DFT results

We ran DFT (PBEsol) on YLaSi2O7 in C2 and found that its mean Si–neighbor distance (4 nearest neighbors) is 1.642 Å. We ran HSE06 hybrid DFT on indium(I) bromide(010) surface in Cmcm, #63 (6.0 Å thick layer) and found that its calculated minimum direct band gap is 3.067 eV. Experiment gives bulk InBr (Cmcm) a smallest direct gap of 2.33 eV (2 K, polarised reflection).